Calculated properties

With HISS, we obtain for the (001) surface of Li2Cu2TiS4 in I-42m (16.8 Å film) a calculated direct gap Eg,dir of 3.301 eV.
With HSE06, we obtain for a (112̄0)-oriented surface of cadmium mercury telluride CdHg₃Te₄ in #160 (4.6 Å thick layer) a calculated direct gap Eg,dir of 2.108 eV.
With HISS, we obtain for MgCd4Se5 in I-4 a calculated direct gap Eg,dir of 2.271 eV and a direction-averaged hole mass mh (harmonic mean) of 0.347 m_0.
With LDA, we obtain for the (11-20) surface of KMg2Cd2As3 in R-3m (6.6 Å film) a calculated direct gap Eg,dir of 0.604 eV.
With HSE06+D3, we obtain for a sheet of zirconium selenide ZrSe₂ in #187 (2L) a calculated direct gap Eg,dir of 1.839 eV. In experiments on bulk ZrSe2 (P-3m1), the smallest direct gap is 1.61 eV.
Calculations on a (010)-oriented surface of wolframite-type GaTaO₄ in #13 (11.2 Å thick layer) with HISS+SOC yield a calculated direct gap Eg,dir of 5.740 eV.
With HSE06, we obtain for LiNbO3-type MgTiO₃ a calculated direct gap Eg,dir of 5.385 eV and a direction-averaged hole mass mh (harmonic mean) of 1.913 m_0. Measurements on MgTiO3 (R-3) find a band gap of 3.7 eV (298 K).
With sX-LDA, we obtain for a sheet of Hf₂Pt₂S₃Se₅ in #8 (2L) a calculated direct gap Eg,dir of 0.912 eV.